Crystal; Space group; Functional; Volume [Å3/atom]; experiment
MgUO2Cl4; C2/m; r²SCAN+rVV10; 21.8; -
ordered InAs0.25P0.75; P-43m; HSE06+D3; 25.4; -
Co2Ga3; P-3m1; r2SCAN; 13.5; -
Cd5Zn7Se8S4; P1; r2SCAN; 24.0; -
BeB2O4; I-4; HSE06; 6.9; -
Lu6V36C35; C2/m; r2SCAN; 10.4; -
Cs4Li3CuSe2S2; P-4m2; rev-vdW-DF2; 26.5; -
CsLi3Ba4As3; P-6m2; r²SCAN+rVV10; 36.0; -
Co2Cr3O12; Pbcn; r2SCAN; 12.9; -
YCuO3; P-4m2; r²SCAN+U; 12.1; -
C-type neodymium(III) oxide; -; HSE06; 17.2; volume = 16.97 Å³/atom (diffraction)
Mg3Ge3V2O12; R3; r²SCAN+U; 9.8; -